First-principles data

Crystal, Symmetry, lab value, Functional, Remark, Spin moment of nickel [Bohr magnetons]
olivine-type lithium nickel phosphate, -, "ordered moment = 2.2 μB (olivine, for Ni)", LDA, -, 1.45
wolframite nickel tungsten oxide, -, "ordered moment = 2.25 μB (single crystal, for Ni, single-crystal neutron diffraction)", PBEsol, -, 1.44
Ni₁₃Nd₃B₂, P6/mmm, -, AM05, 4f moments left out, 0.22
α-nickel sulphide, -, "ordered moment = 1.5 μB (B8, for Ni, 0 K)", PBE+U, -, 1.48